Simulation summary

Formula  Symmetry  System  Method  Remark  Mean atomic volume [A^3/atom]  measured
Ga₄PAsSb₂  Pm  -2.4% uniaxial strain along [100]  SevenNet-l3i5 (machine-learned potential)  -  25.4  -
CuAlOSe  R3m  -  SevenNet-0 (machine-learned potential)  doubtful: it relaxed to a cell whose proportions differ from the given one's by over 8%  15.0  -
AsBiSe₂Te  R3m  -  PBE+D3(BJ)  -  26.6  -
HfZr₃CN₃  Amm2  -2.4% uniaxial strain along [001]  GGA-PBE  -  12.1  -
CuCo₂AlO₄  C2/m  -2% biaxial strain in the (001) plane  PET-OMat-S (machine-learned potential)  -  9.9  -
Pd2GeSi  P21  -2.4% biaxial strain in the (001) plane  GGA-PBEsol  -  15.0  -
GeScSbSe4  I-4m2  +2.4% uniaxial strain along [001]  RPBE  -  26.7  -
Ba₂ZrTiO₆  P4/mmm  -  GGA-PBE  -  14.1  -
Al₄TeSeS₂  P3m1  -  PBE+D3  -  24.9  -
BaSrZrTiO₆  F4̄3m  -  GGA-PBE  -  13.8  -
Ti₃Ta₂Ru₄Cu  P4mm  -  MACE-MPA-0 (machine-learned potential)  -  15.0  -
CSi₁₃  R3  -  PET-OMAD-S (machine-learned potential)  -  18.2  -
Ga₇P₂As₅  R3m  -  r²SCAN  -  22.0  -
AlGaV₂Se₈  C2  -  GGA-PBEsol  -  25.1  -
Mo₂HfTiO₈  Immm  -  MACE-MPA-0 (machine-learned potential)  -  12.1  -
SrSnTi₂O₆  Amm2  -  revPBE  -  13.1  -
Li₂AgAl  F4̄3m  -  rev-vdW-DF2  -  15.6  volume = 16.00 Å³/atom (diffraction)
TiPt3Si3Ge  Pm  -2% uniaxial strain along [010]  PET-MAD-S 1.6 (machine-learned potential)  -  15.5  -
fluorite-type CoSi2  Fm-3m  at 4.5 GPa  r²SCAN  -  12.2  CoSi2 (Fm-3m) at ambient pressure: volume = 12.87 Å³/atom (diffraction)
ordered AlP₀.₂₅As₀.₇₅  Pmm2  -  GGA-PBE  -  22.8  -
ordered HgSe₀.₄Te₀.₆  C2  +1.5% biaxial strain in the (001) plane  SevenNet-0 (machine-learned potential)  -  34.8  -
Ba2ZnN2  I4/mmm  -3% biaxial strain in the (100) plane  GGA-PBEsol  -  21.0  unstrained Ba2ZnN2 (I4/mmm): volume = 22.51 Å³/atom (diffraction)
TaWMoP3  R3  -  SevenNet-0 (machine-learned potential)  -  15.0  -
GaBP₂  P4̄m2  -  GGA-PBE  -  15.9  -